{"compound": "tetragonal O₃W", "space_group": "P4/nmm", "system": "Mo substituting for W (Mo(W)), -1% (001) epitaxial strain, dopant fraction 1/8", "method": "GGA-PBE", "remark": "doubtful: it includes the strain energy of another functional's geometry", "substitution energy [eV]": 0.81}
{"compound": "AsCdPSn", "space_group": "R3m", "system": "(112̄0)-oriented surface, film thickness 6.4 Å", "method": "GGA-PBEsol", "remark": "doubtful", "density of states N(E) averaged over approximately EF ± 0.2 eV [states/eV per atom]": 0.226}
{"compound": "MgAl3B8", "space_group": "Pmmm", "system": "neutral C interstitial, 48-atom cell, from the pure elements", "method": "PET-OMat-S (machine-learned potential)", "formation energy E_f [eV]": 2.94}
{"compound": "Os₂Zr", "space_group": "P6₃/mmc", "method": "PET-OMat-S (machine-learned potential)", "cell volume per atom [Å^3/atom]": 17.0, "experiment": "volume = 16.57 Å³/atom (diffraction)"}
{"compound": "Ba₂MoO₈RuSr₂", "space_group": "Amm2", "method": "LDA", "heat of formation [eV atom⁻¹]": -2.83}
{"compound": "alpha-cristobalite-like CO₂", "system": "(001)-oriented surface, film thickness 4.2 Å", "method": "LDA", "calculated electronic band gap [eV]": 5.10}
{"compound": "CClGa", "space_group": "P3̄m1", "system": "2D form, 2-layer", "method": "LDA", "energy of cleavage [J/m²]": 0.17}
{"compound": "lautite (AsCuS)", "space_group": "Pnma", "system": "(001)-oriented surface, film thickness 8.0 Å", "method": "GGA-PBEsol", "density of states N(E) averaged over approximately EF ± 0.2 eV [states/eV per atom]": 0.525}